Calculations on ordered CuIn0.5Ga0.5O2 in P-3m1, no. 164 (+1.5% uniaxial strain along [0001]) with DFT (PBEsol) yield an energy relative to the unstrained cell of 2.755 meV/atom and a uniaxial stress, positive in tension of 4.882 GPa.

Calculations on CaLa4HgSe8 in I-4, no. 82 with PET-OMat-S (machine-learned potential) yield an elastic constant C11 of 49.99 GPa, an elastic constant C12 of 73.29 GPa, an elastic constant C13 of 27.73 GPa, an elastic constant C33 of 89.95 GPa and an elastic constant C44 of 18.93 GPa.

With DFT (LDA), we obtain for CuZnO2 in P-4m2, no. 115 a density of states within about 0.2 eV of the Fermi level of 0.703 states/eV per atom, a mean Fermi velocity of 1.817 10⁵ m/s, a spin polarisation near the Fermi level of -32.24 % and a largest spin moment on one atom of 0.444 μB.

With PET-OMat-S (machine-learned potential), we obtain for Mg2TiGeO6 in R3 an elastic constant C44 of 71.51 GPa, a Poisson's ratio (Hill average) of 0.283, a longitudinal speed of sound in a polycrystal of 7.971 km/s, a transverse speed of sound in a polycrystal of 4.385 km/s and an elastic Debye temperature of 668.0 K.

With DFT (PBEsol), we obtain for monoclinic AlNbO4 in C2/m, no. 12 (-1% uniaxial strain along [001]) a lattice constant a of 12.18 Å, a lattice constant b of 3.776 Å, a lattice constant c of 6.410 Å, a density of 4.340 g/cm³, a mean distance to the nearest neighbour of 1.860 Å and a shortest distance from O to its first shell of neighbours of 1.792 Å. Experiment gives AlNbO4 (C2/m) a = 12.156, b = 3.735, c = 6.489 Å (X-ray powder diffraction, on the paper's own axes).

With WC, we obtain for Ru3Pd2Ge2Si3 in Cmmm, no. 65 (at 1.5 GPa) a density of states within about 0.2 eV of the Fermi level of 0.318 states/eV per atom.

Calculations on SrLaCrO4 in P2_12_12_1, no. 19 with DFT (r2SCAN) yield a largest spin moment on one atom of 2.760 μB. Experiment gives SrLaCrO4 (tetragonal K2NiF4-type layered perovskite, I4/mmm) an ordered moment of 2.25 μB (single crystal, for Cr, 4 K, single-crystal neutron diffraction).

Calculations on TlMnF4 in P-43m with MACE-MPA-0 (machine-learned potential) yield a highest zone-centre vibration of the computed cell of 412.2 cm⁻¹.

Calculations on HfNb2WN4 in Pmm2, no. 25 with PET-MAD-S 1.6 (machine-learned potential) yield a shear modulus (Hill average) of 174.5 GPa and a Young's modulus (Hill average) of 427.4 GPa.

With GFN1-xTB (tight binding), we obtain for ordered Ga0.8Al0.2As in I-4, no. 82 (-1.6% biaxial strain in the (001) plane) an energy relative to the unstrained cell of 3.214 meV/atom and a mean in-plane stress, positive in tension of -1.422 GPa.

With DFT (PBE), we obtain for YLuAl6O12 in P1, no. 1 (remark: doubtful) a hole mass (harmonic mean over directions) of 3.548 m_e.

With DFT (PBEsol), we obtain for a nanosheet of WTe2 (-1% biaxial strain in its plane) a density of states within about 0.2 eV of the Fermi level of 0.178 states/eV per atom, an energy relative to the unstrained cell of 3.338 meV/atom and a mean in-plane stress, positive in tension of -1.467 N/m.

With PBE+D3(BJ), we obtain for KCu3O2 in R-3m an electron effective mass of 1.36 m_e.

Calculations on KAlMo2O8 in P-3m1, no. 164 (at 1.5 GPa) with DFT (PBEsol) yield a static dielectric constant of 6.7.

With DFT (LDA), we obtain for Rb2PdC2 in P-3m1, no. 164 a shear modulus (Hill average) of 16.23 GPa, a Young's modulus (Hill average) of 42.96 GPa, an elastic constant C11 of 41.13 GPa, an elastic constant C12 of 22.20 GPa and an elastic constant C13 of 12.28 GPa.

With PW91, we obtain for MoSi2C3 in P3m1, no. 156 a theoretical band gap of 0.00 eV.

With vdW-DF2, we obtain for ordered Sn0.5Ge0.5O2 in P2_1/c, no. 14 (+1% biaxial strain in the (001) plane) a volume of 12.3 Å³/atom.

Calculations on 2H-WSe2 (+0.5% biaxial strain in the (0001) plane) with DFT (PBE) yield a theoretical band gap of 0.86 eV. Experiment gives unstrained WSe2 (layered bulk crystal, P63/mmc) a band gap of 1.32 eV (scanning tunnelling spectroscopy).

With optB88-vdW, we obtain for TaMo in Cmmm, no. 65 (+1.6% biaxial strain in the (001) plane) a volume of 17.1 Å³/atom.

With DFT (PBEsol), we obtain for Cs2GeCl6 in Fm-3m, no. 225 (-2.25% biaxial strain in the (001) plane, other dimensions held) a static dielectric constant of 5.5.

Calculations on Ag3CuNi2Sn2 in P-4m2 (+1.6% biaxial strain in the (001) plane, other dimensions held) with BLYP (remark: doubtful: it relaxed to a cell whose proportions differ from the given one's by over 8%) yield a density of states within about 0.2 eV of the Fermi level of 0.573 states/eV per atom, an energy relative to the unstrained cell of 5.109 meV/atom and a mean in-plane stress, positive in tension of 2.719 GPa.

With DFT (PBEsol), we obtain for Tl3ClBr2 in P-6m2, no. 187 a volume of 33.6 Å³/atom.

With RPBE, we obtain for SrAg2Si2 in I4/mmm a density of states within about 0.2 eV of the Fermi level of 0.290 states/eV per atom.

Calculations on ordered Ti0.75Zr0.25O2 in P-4m2, no. 115 with DFT (PBEsol) (remark: doubtful) yield a hole mass (harmonic mean over directions) of 1.107 m_e.

With HSE06@PBE, we obtain for PbSnO2 in R3m, no. 160 a theoretical smallest direct gap of 1.949 eV.

With PET-MAD-S 1.6 (machine-learned potential), we obtain for hexagonal ZnSe (-1% biaxial strain in the (0001) plane) a volume of 22.5 Å³/atom. Experimentally, unstrained ZnSe (P63mc) has a volume of 22.39 Å³/atom (diffraction).

Calculations on MnNi4Zn3O8 in C2/m, no. 12 with PBE+U yield a largest spin moment on one atom of 4.590 μB.

Calculations on Na2AuCuO4 in Amm2, no. 38 with PBEsol+U yield a theoretical band gap of 0.22 eV.

With DFT (PBEsol), we obtain for ordered GdSe0.5S0.5 in R-3m, no. 166 a mean Fermi velocity of 3.028 10⁵ m/s and a largest spin moment on one atom of 6.721 μB.

Calculations on ordered YBiSe1.5Te1.5 in Cm, no. 8 with MACE-MPA-0+D3(BJ) (machine-learned potential) yield a volume of 30.7 Å³/atom.

Calculations on ScInO3 in R3c, no. 161 with DFT (LDA) (remark: without LO-TO splitting) yield a highest zone-center phonon of 645 cm-1.

Calculations on TiNbRu2 in P4/mmm, no. 123 (+3.6% shear strain between [110] and [001]) with DFT (PBE) yield a density of states within about 0.2 eV of the Fermi level of 0.809 states/eV per atom, a mean Fermi velocity of 3.209 10⁵ m/s, an energy relative to the unstrained cell of 5.209 meV/atom and a shear stress of 3.071 GPa.